First-principles data

formula	space group	lab value	functional	remark	result
Mo₂O₈PbTl₂	R3̄m	-	DFT-PBEsol	doubtful	conduction-band effective mass 1.80 mₑ
C₈H₆O₄	P1̄	volume = 9.85 Å³/atom (298 K, diffraction)	rVV10	-	cell volume per atom 9 Å³/atom